Calculated properties

- tetragonal ordered Mg₀.₅Hg₀.₅Te [I4̄2d, No. 122], temperature: 300: r2SCAN+rVV10 phonon thermal conductivity along the c axis at room temperature from r2SCAN Boltzmann transport calculations 0.71 W m-1 K-1
- KSrNb2O6 [P4/mmm]: r2SCAN+rVV10 bulk modulus 199 GPa
- defect chalcopyrite cadmium gallium telluride: PBEsol, with HSE06's band energies (remark: not converged) electron momentum scattering time 92 fs, μe (best axis, full e–ph matrix elements) 1100 cm²/(V s), basal-plane electron mobility (tetragonal, trigonal or hexagonal crystal) 1100 cm²/(V s), density-of-states-mass-weighted electron mobility 63 cm²/(V s), electron mobility μn parallel to c (tetragonal, trigonal or hexagonal symmetry) 710 cm²/(V s)
- LiBeSb [P63mc]: r²SCAN phonon thermal conductivity κph in the direction where it is highest, from the Boltzmann equation with r2SCAN at room temperature 10.53 W m-1 K-1, lattice thermal conductivity enhancement on isotopic purification at room temperature (r2SCAN) 1.8 %
- FeSb4 [C2/m], no spin: r²SCAN volume per atom 25.1 Å³ per atom
- orthorhombic bismuth telluride (Bi₂Te₃) [Pnma, No. 62]: HSE06+D3 volume per atom 32.0 Å³ per atom [experiment: Bi2Te3 (R-3m): volume 33.87 Å³/atom (diffraction)]
- Zn2TeSe [P-4m2]: r²SCAN total magnetic moment per atom 0.00 μB per atom
- hexagonal SnBa₃N [P6₃/mmc, No. 194]: HSE06 (remark: the magnetic order is undecided) max. atomic moment 0.48 μ_B, magnetisation μ0M 0.06 T, lowest energy among non-FM spin configurations, referenced to FM 11 meV per magnetic atom
- monoclinic AlAgP₂Se₆ [C2, No. 5]: r2SCAN+rVV10 phonon thermal conductivity κph in the direction where it is highest, from the Boltzmann equation with r2SCAN at room temperature 1.06 W m-1 K-1
- (112̄) monoclinic CdCu₂GeTeS₃ surface [Cm, No. 8]: r2SCAN+rVV10 surface energy 0.60 J/m²
- wurtzite aluminum nitride [P6₃mc, No. 186]: r²SCAN e-ph coupling parameter for 0.1 doped holes per atom using the r²SCAN functional 0.34, r2SCAN ωln for hole doping of 0.1 per atom 34.9 meV, Tc (anisotropic, r2SCAN, 0.1 holes/atom) 0.5 K, r2SCAN superconducting transition temperature at a doping of 0.1 holes per atom 0.4 K
- (112̄0) CaCu5-type Cu₅Sr surface: r²SCAN surface energy 1.16 J/m²
- trigonal Al₂Mg₂Se₅ [P3̄m1, No. 164]: HSE06 computed minimum direct band gap 2.07 eV
- orthorhombic ScNdTe₃ [Pnma, No. 62]: r2SCAN+rVV10 (remark: 4f moments left out) total magnetic moment per atom 0.00 μB per atom
- (101̄4) rhombohedral VCaO₂ surface [R3̄m, No. 166]: r²SCAN surface energy 1.03 J/m²
- tetragonal Sc₈CdS₄ [I4/m, No. 87]: r²SCAN shear modulus μ 43 GPa, elastic modulus (E) 110 GPa
- Np2C3 [I-43d]: r2SCAN, for the best-conducting or the mean polarisation (remark: above a zero of ε1 at 2.25 eV that is too damped to count) energy ħω_pl of the lowest plasma resonance (highest-conductivity or mean polarisation) 16.26 eV
- tetragonal AlZn₃O₄ [I4̄2m, No. 121]: r²SCAN r2SCAN electron-phonon resistivity at room temperature in the lowest-resistivity direction, including any SOC correction 32.22 μΩ cm
- (114) tetragonal ZnHgMg₂S₄ surface [I4̄2m, No. 121]: r2SCAN+rVV10 surface energy 0.74 J/m²
- monoclinic Mo₃RaO₁₀ [P2₁/c, No. 14]: r2SCANh volume per atom 14.2 Å³ per atom
- Ca2LaZn [Cmcm], (001) surface: r2SCAN+rVV10 surface energy 0.70 J/m²
- hexagonal Ga₂CaP₂ [P6₃/mmc, No. 194]: HSE06 computed minimum direct band gap 1.65 eV
- orthorhombic MoTa₂Ti [Immm, No. 71]: r²SCAN volume per atom 17.1 Å³ per atom
- (101̄7) rhombohedral ordered Sr₀.₈Ca₀.₂O surface [R3̄m, No. 166]: r²SCAN surface energy 0.83 J/m²